How well do first-principles methods describe TlC3H2Se (P-1)?

### Volume
| source | value | notes |
|---|---|---|
| r²SCAN | 15.75 Å³/atom | calculated |
| expt. | 15.24 Å³/atom | 298 K, diffraction |